Simulation summary

| Compound | Space group | Case | Functional | Result | measured |
|---|---|---|---|---|---|
| zinc-blende cadmium telluride | F-43m | biaxially strained by -0.5% in the (001) plane | DFT-PBEsol | average electron effective mass 0.05 m_e | unstrained CdTe (zincblende, F-43m): electron mass = 0.1 m_e |
| rhombohedral perovskite lanthanum aluminate | - | - | PET-OMAD-S (machine-learned potential) | average volume per atom 11.0 Å^3/atom | volume = 10.85 Å³/atom (diffraction) |
| rock-salt CaS | Fm-3m | +1.6% biaxial strain in the (001) plane | DFT-PBEsol | shear modulus (VRH average) 39.61 GPa; Young's modulus E in the Hill approximation 95.86 GPa; total energy per atom referenced to zero strain 5.130 meV atom⁻¹; avg. in-plane stress (+ = tension) 2.223 GPa; Poisson's ratio from the Hill-averaged bulk and shear moduli 0.210 | - |
| rock-salt scandium monoselenide | Fm-3m | - | DFT-r2SCAN | density of states N(E) averaged over approximately EF ± 0.2 eV 0.602 states/eV per atom; mean magnitude of the group velocity on the Fermi surface 6.649 10⁵ m/s; orientationally averaged unscreened plasma frequency 6.022 eV; product of resistivity and electron mean free path, averaged over directions 9.534 10⁻¹⁶ Ω m² | - |
| rutile tin dioxide | - | +0.5% axial strain in the [001] direction | rigid-ion Morse (force field) | wavenumber of the lowest-lying optical phonon at the Brillouin zone centre (negative if imaginary) 171.7 cm^-1 | - |
| TiTaGe2 | P4/mmm | - | DFT-r2SCAN | elastic constant C13 48.23 GPa; elastic constant C33 331.9 GPa; elastic constant C44 33.73 GPa; orientationally averaged unscreened plasma frequency 4.324 eV; ωp (basal plane) 4.232 eV; Drude plasma frequency for light polarized along c 4.502 eV | - |
| MgCd2Te3 | I-4m2 | - | PBE+D3(BJ) | calculated direct band gap 1.265 eV | - |
| layered lithium niobite | - | under 4 GPa | PET-MAD-S 1.6 (machine-learned potential) | average volume per atom 9.3 Å^3/atom | LiNbO2 (P63/mmc) at ambient pressure: volume = 9.66 Å³/atom (diffraction) |